Relaxed structures from a DFT study of Ag on In's site in ZnInGaO4 (R3m)

They can include metastable forms and reference structures, such as a clean host or a free molecule. Learned potentials proposed many of the starting structures, and made any amorphous part.

A periodic cell (AgGa9In8O36Zn9, charge +2), relaxed in DD-RSH-CAM:
63
Lattice="-4.966 -8.6013 0 4.966 -8.6013 0 -1.6553 -4.7785 8.5883" pbc="T T T"
Zn -0.001 -5.747 0.024
Zn -0.004 -11.478 0.213
O -3.304 -9.573 0.445
O 0.012 -15.3 0.525
O 3.314 -9.579 0.528
O -1.676 -12.474 0.588
O 1.671 -12.448 0.608
O 0.023 -9.533 0.586
O -1.68 -6.685 0.57
O 1.672 -6.711 0.581
O -0.025 -3.824 0.568
Ga -3.299 -9.575 2.324
O 0.042 -17.237 2.479
Ga 0.003 -15.342 2.476
Ga -1.662 -12.446 2.528
O -3.309 -11.46 2.485
O -0.002 -11.477 2.47
Ga 0.006 -9.557 2.53
Ga 3.347 -9.551 2.48
O -1.671 -8.624 2.484
Ga -1.667 -6.709 2.537
Ga 1.666 -6.708 2.528
O -0.004 -5.744 2.529
Ga 0.001 -3.821 2.536
O -1.615 -14.374 2.587
O 1.62 -14.373 2.595
Ga 1.658 -12.438 2.558
O 3.314 -11.438 2.584
O 1.697 -8.634 2.587
O -3.151 -9.66 4.38
O -3.313 -15.301 4.485
O -4.947 -12.408 4.497
O -1.657 -12.403 4.462
O 1.642 -12.426 4.474
O -0.031 -9.584 4.464
O -1.67 -6.734 4.501
O -1.536 -18.041 4.568
O -0.056 -15.469 4.57
Ag 0.001 -17.215 5.546
In 1.646 -14.354 5.496
In -1.672 -14.298 5.456
In 3.313 -11.469 5.495
In 1.606 -8.623 5.453
In -0.008 -5.74 5.528
In -3.295 -11.52 5.589
In 0 -11.48 5.551
In -1.615 -8.607 5.596
O -0.007 -13.418 6.539
O 1.677 -10.502 6.538
O -4.92 -10.371 6.516
O -3.426 -7.775 6.517
O -1.673 -4.779 6.539
O -3.304 -13.397 6.58
O -1.66 -10.522 6.6
O 0.011 -7.659 6.58
O -1.888 -16.123 6.761
Zn 0.006 -13.39 8.54
Zn 1.656 -10.531 8.538
Zn -1.667 -4.784 8.509
Zn 0.004 -19.098 8.577
Zn 1.633 -16.276 8.584
Zn -3.279 -13.371 8.562
Zn -0.001 -7.695 8.562
